Computed values

Crystal & Space group & System & lab value & Functional & Remark & Result \\
\hline
IrNbTaV & No. 216 & - & - & PET-OMAD-S (machine-learned potential) & - & ΔH$_{f}$ -0.3 eV per atom \\
GaAg$_{2}$BS$_{4}$ & No. 82 & - & - & LDA & - & ΔH$_{f}$ -0.5 eV per atom \\
Y$_{2}$Se$_{2}$Te & No. 71 & - & - & LDA & - & volume 30 A^3/atom \\
TiHfZnMgN$_{4}$ & No. 10 & biaxial ε$_{∥}$ = -1.2%, (001) plane & - & TPSS & - & calculated minimum direct band gap 0.889 eV \\
Ga$_{3}$AlRb$_{4}$Si$_{2}$Ge$_{2}$ & No. 44 & - & - & evGW@r²SCAN & - & calculated E$_{gap}$ 0.2 eV \\
SO$_{2}$ & No. 41 & - & highest zone-centre phonon = 1322 cm⁻¹ (infrared absorption) & HSE06+D3 & without LO-TO splitting & highest Γ-point phonon frequency 1353 cm⁻¹ \\
AlCuLaSi$_{2}$ & No. 119 & - & - & r2SCAN & - & ΔH$_{f}$ -0.5 eV per atom \\
C38-type AlMnGe & - & biaxial ε$_{∥}$ = +2%, (110) plane & unstrained AlMnGe (P4/nmm): volume = 15.15 Å³/atom (diffraction) & PBEsol & - & volume 15 A^3/atom \\
TaAgO$_{3}$ & No. 12 & - & - & HSE06 & - & calculated E$_{gap}$ 3.3 eV \\
AlSc$_{3}$Si$_{2}$ & No. 71 & - & - & SevenNet-0 (machine-learned potential) & - & ΔH$_{f}$ -0.8 eV per atom \\
Sr$_{3}$BaO$_{4}$ & No. 221 & - & - & PBEsol & - & lowest optical-branch frequency at the BZ center (negative for an imaginary mode) 82.21 cm⁻¹; directionally averaged lattice thermal conductivity κ$_{L}$ at 300 K 3.966 W/(m·K); κ$_{l}$,avg (300 K, no isotope scattering) 3.972 W/(m·K) \\
Sr2Au4ZnGaIn2 & C222 & - & - & HSE06 & - & density of electronic states g(E) within roughly 0.2 eV on either side of the Fermi level 0.413 states/eV per atom \\
ZnCuPt$_{2}$ & No. 65 & - & - & PET-OMat-S (machine-learned potential) & - & Hill-averaged shear modulus G$_{H}$ 59.05 GPa; Hill-averaged Young's modulus 159.7 GPa; Poisson's ratio (Hill) 0.352; longitudinal wave speed c$_{L}$ in a polycrystal 4.125 km/s; polycrystalline shear wave velocity 1.970 km/s; Debye temperature (elastic) 272.6 K \\
Cr$_{2}$VS$_{6}$ & No. 162 & - & - & LDA & - & density of electronic states g(E) within roughly 0.4 eV on either side of the Fermi level 0.710 states/eV per atom; spin polarization near the Fermi level 54.83 %; largest single-site spin moment (m$_{max}$) 2.442 μ_B \\
Y3Sb2Te & P-3m1 & - & - & LDA & - & ΔH$_{f}$ -1.3 eV per atom \\
Nb10CoRh & C2/m & +3% biaxial strain in the (100) plane & - & PBEsol & without LO-TO splitting & highest Γ-point phonon frequency 248 cm⁻¹ \\